DFT results

Q: What does PET-OMat-S (machine-learned potential) give for AgCu3Ni2Sn2 (Pmm2) (-0.75% uniaxial strain along [100])?
A: The volume is 14.7 Å³ per atom.

Q: What does DFT-PBEsol give for Cd2ZnSe3 (P3m1) (+0.75% biaxial strain in the (11-20) plane)?
A: The unit-cell edge length a is 4.201 Å, the unit-cell parameter c is 20.91 Å, the crystallographic density D<sub>x</sub> is 5.519 g/cm3, the average nearest-neighbor distance is 2.545 Å, the min. Zn–1NN distance is 2.452 Å and the longest Zn–neighbour distance in the first coordination sphere is 2.532 Å.

Q: What does MACE-MPA-0+D3(BJ) (machine-learned potential) give for InAlO3 (R3c) (+1% biaxial strain in the (11-20) plane)?
A: The volume is 10.5 Å³ per atom.

Task: estimate the DFT-PBEsol result for monoclinic Pt<sub>2</sub>Ni<sub>2</sub>SiGe<sub>3</sub> (Pm, #6) (under uniaxial strain of +1.2% in the [010] direction).
Answer: DOS within ~0.2 eV of E<sub>F</sub> 0.314 states/eV per atom, energy difference ΔE with respect to the unstrained lattice 0.751 meV atom⁻¹ and uniaxial stress σ (positive in tension) 1.262 GPa

Q: What does HSEsol give for a 2D sheet of SnGeTe<sub>2</sub> (remark: doubtful)?
A: The IP is 4.75 eV.

Task: estimate the DFT-r2SCAN result for rhombohedral Tl<sub>3</sub>SbS<sub>3</sub> (R3m, #160) (under uniaxial strain of +0.75% in the [11-20] direction).
Answer: frequency of the lowest Γ-point optical mode (negative values denote imaginary frequencies) 29.81 cm-1, mean electronic dielectric constant ε<sub>∞</sub> 8.261 and directionally averaged long-wavelength refractive index 2.874

As measured, BiFeO3 (R3c) has a volume of 12.40 Å³/atom (10 K, diffraction).
Q: What does DFT-PBE give for rhombohedral BFO (R3c, #161)?
A: The volume is 12.8 Å³ per atom.

Q: What does vdW-DF2 give for monoclinic mercury(I) sulfate (P2/c, #13) (-1% (001) biaxial strain)?
A: The m<sub>h</sub>* (harmonic average over directions) is 0.467 mₑ, the energy difference ΔE with respect to the unstrained lattice is 0.696 meV atom⁻¹ and the average in-plane stress (tensile positive) is -0.544 GPa.

Task: estimate the DFT-PBEsol result for monoclinic NaCoZr<sub>2</sub>F<sub>11</sub> (C2/m, #12) (under uniaxial strain of +2% in the [010] direction, other dimensions fixed).
Answer: total magnetic moment per atom 0.20 Bohr magnetons per atom

Task: estimate the DFT-PBEsol result for Na4TiP2O9 (Cmme) (+6.75% shear strain between [010] and [100]).
Answer: energy difference ΔE with respect to the unstrained lattice 3.405 meV atom⁻¹ and σ<sub>shear</sub> 1.611 GPa

In the lab, TiO2 (I41/amd) shows a smallest direct gap of 3.5 eV (anatase).
Q: What does DFT-HSE06 give for anatase titania (I4<sub>1</sub>/amd, #141)?
A: The calculated direct band gap is 3.832 eV.

Measurements on HfB2 (P6/mmm) find a bulk modulus of 222 GPa.
Q: What does DFT-PBEsol give for AlB2-type hafnium diboride (P6/mmm, #191)?
A: The bulk modulus K is 266 GPa.

Task: estimate the SevenNet-l3i5 (machine-learned potential) result for tetragonal Ba<sub>2</sub>TiVO<sub>6</sub> (P4/mmm, #123) (remark: without LO-TO splitting).
Answer: maximum zone-center phonon frequency (no LO-TO splitting) 524 cm-1

Task: estimate the DFT (LDA) result for trigonal MgCdTe<sub>2</sub> (P3m1, #156) (remark: without LO-TO splitting).
Answer: maximum zone-center phonon frequency (no LO-TO splitting) 252 cm-1

Task: estimate the GFN1-xTB (tight binding) result for trigonal In<sub>2</sub>GaAlN<sub>4</sub> (P3m1, #156) (P3m1 ordering, 20% unlike pairs).
Answer: volume 14.9 Å³ per atom

Task: estimate the MACE-MPA-0 (machine-learned potential) result for orthorhombic Mg<sub>3</sub>Cd<sub>3</sub>Zn<sub>2</sub>O<sub>8</sub> (Pmm2, #25) (-3% (001) biaxial strain).
Answer: energy difference ΔE with respect to the unstrained lattice 15.57 meV atom⁻¹ and average in-plane stress (tensile positive) -7.555 GPa

Q: What does PET-OMat-S (machine-learned potential) give for cubic molybdenum ditelluride (Pa-3, #205)?
A: The modulus of rigidity (Hill average) is 27.24 GPa, the Young's modulus (Voigt–Reuss–Hill average) is 72.78 GPa, the C11 is 130.2 GPa, the C12 is 45.72 GPa, the C44 is 20.16 GPa and the Poisson's ratio (Voigt–Reuss–Hill average) is 0.336.

Q: What does DFT (LDA) give for trigonal WMoN<sub>2</sub> (P3m1, #156) (+2.4% (0001) biaxial strain)?
A: The DOS within ~0.4 eV of E<sub>F</sub> is 0.744 states/eV per atom.

Task: estimate the DFT-PBE result for hexagonal hafnium mononitride (P6<sub>3</sub>/mmc, #194) (+1% (0001) biaxial strain) (remark: doubtful).
Answer: average electron speed at the Fermi level 4.751 10⁵ m/s

Task: estimate the DFT-PBE result for cubic BaTaO<sub>3</sub> (Pm-3m, #221) (-2% (001) biaxial strain).
Answer: calculated band gap 0.00 eV

Q: What does HSE06@PBE give for a 2D sheet of NbS<sub>2</sub>I<sub>2</sub>?
A: The calculated direct band gap is 2.433 eV.

Task: estimate the DFT (LDA) result for cubic TaZn<sub>3</sub> (Pm-3m, #221).
Answer: DOS within ~0.2 eV of E<sub>F</sub> 0.323 states/eV per atom and average electron speed at the Fermi level 5.828 10⁵ m/s

Q: What does GLLB-SC give for tetragonal Mg<sub>2</sub>STe (P4/mmm, #123)?
A: The average electron effective mass is 0.31 mₑ.

Task: estimate the DFT-PBE result for tetragonal PbCd<sub>4</sub>Se<sub>5</sub> (I4/mmm, #139) (at 3 GPa).
Answer: unit-cell edge length a 4.087 Å, unit-cell parameter c 28.52 Å, crystallographic density D<sub>x</sub> 7.333 g/cm3, average nearest-neighbor distance 2.806 Å and ⟨d⟩ from the Cd site to its 6 NNs 2.867 Å